Simulation summary

At the PBEsol level, Cs3As5O9 (space group No. 157) shows a length of lattice vector a of 8.464 Å, a c-axis length of 6.077 Å, a crystal density of 4.041 g/cm³ and an average nearest-neighbour interatomic distance of 1.974 Å. In the lab, it shows a = 8.455, c = 6.026 Å (diffraction). According to r²SCAN+SOC, AlSc2YN4 (space group No. 139) has an average electron effective mass of 0.30 m₀. At the PBEsol level, MnFeCo6 (space group P4/mmm) (+2.4% biaxial strain in the (100) plane) shows a mean density of states in a window of roughly ±0.2 eV centred on E_F of 1.575 states/eV per atom, a maximum local spin moment of 2.546 μB, an energy difference ΔE with respect to the unstrained lattice of 9.041 meV atom⁻¹ and a mean in-plane stress (negative in compression) of 5.583 GPa. According to r²SCAN, Pb2Si3C3Sn2 (space group No. 156) has a mean density of states in a window of roughly ±0.2 eV centred on E_F of 0.300 states/eV per atom. At the LDA level, CoMoSi (space group No. 216) shows a mean density of states in a window of roughly ±0.2 eV centred on E_F of 1.461 states/eV per atom, a Fermi velocity averaged over the Fermi surface of 1.858 10⁵ m/s and a maximum local spin moment of 0.000 μB. According to PBEsol, a sheet of ZrS2 (in-plane strain: +1%, biaxial) (remark: without LO-TO splitting) has a top zone-centre optical mode of 335 cm^-1. According to optB88-vdW, PtSeTe (space group P-3m1) (P-3m1 order with 50% unlike pairs) has a mean density of states in a window of roughly ±0.4 eV centred on E_F of 0.380 states/eV per atom. At the r²SCAN level, GeSi3O8 (space group P2/m) shows a harmonic average of the effective mass of holes over crystal directions of 1.262 m₀, a modulus of rigidity (Hill average) of 202.5 GPa, a Young's modulus E in the Hill approximation of 494.7 GPa, a Poisson's ratio (Hill) of 0.221 and a polycrystalline longitudinal sound velocity of 10.82 km/s. At the HSE06 level, TiZrSnBaO6 (space group No. 216) shows a calculated energy band gap of 3.4 eV. At the r²SCAN level, GaBP2 (space group No. 160) (-1% biaxial strain parallel to (0001)) shows an energy difference ΔE with respect to the unstrained lattice of 2.613 meV atom⁻¹ and a mean in-plane stress (negative in compression) of -2.588 GPa. At the r²SCAN level, PbZrBa2O6 (space group No. 123) shows an average electron effective mass of 0.22 m₀. According to PBE+D3(BJ), HfMgO3 (space group No. 99) (at the lattice parameters of MgTiO3) has an average electron effective mass of 0.39 m₀. According to PET-OMat-S+D3(BJ) (machine-learned potential), ordered W0.25Mo0.75S2 (space group No. 25) has a lowest optical-branch frequency at the BZ center (negative for an imaginary mode) of 26.22 cm^-1. According to r²SCAN, NiKF4 (space group No. 12) has a maximum local spin moment of 0.970 μB. At the rev-vdW-DF2 level, LiAuTaCl6 (space group R3) (-2% uniaxial strain along [1-100]) shows a c-axis length of 17.49 Å, a crystal density of 4.810 g/cm³, an average nearest-neighbour interatomic distance of 2.421 Å, a minimum first-shell coordination distance d_min of Au of 2.465 Å, a distance from Au to its farthest first-shell neighbor of 2.516 Å and a mean strain normal to the load axis of 0.733 %. According to PET-MAD-S 1.6 (machine-learned potential), Sn3SeTe2 (space group No. 164) has a volume per atom of 31 Å³ per atom. According to PBE, TiSnBa2O6 (space group No. 123) (Pmmm initial structure) has an energy per atom referenced to the P4/mmm structure of 0.00 meV atom⁻¹. At the r²SCAN level, InAlPSb (space group P3m1) (-2.4% biaxial strain in the (10-10) plane, other dimensions held) shows a mean density of states in a window of roughly ±0.2 eV centred on E_F of 0.029 states/eV per atom, an energy difference ΔE with respect to the unstrained lattice of 14.92 meV atom⁻¹ and a mean in-plane stress (negative in compression) of -3.843 GPa. According to PBEsol, Ta3NbO10 (space group Pmm2) has an average electron effective mass of 0.55 m₀. According to LDA, RuSe2 (space group No. 205) (remark: doubtful: the gap is so narrow that the bands may be crossed or inverted) has a calculated lowest direct bandgap of 0.517 eV. According to RPBE, GaAgK2H6 (space group No. 225) (remark: doubtful: it includes the strain energy of another functional's geometry) has a formation energy from the elements of 0.0 eV per atom. At the Tersoff (force field) level, B4 ZnO shows an elastic stiffness c44 of 43.43 GPa. When it is measured, the C44 is 44 GPa (wurtzite, 298 K). At the HSE06@PBE level, AgRbO (space group No. 139) (under biaxial strain of -1.5% in the (001) plane, other dimensions fixed) shows a calculated energy band gap of 3.0 eV. According to PBE, InAu (space group No. 65) (at p = 4.5 GPa) has a distance from Au to its farthest first-shell neighbor of 3.007 Å and a volume change of -7.105 %.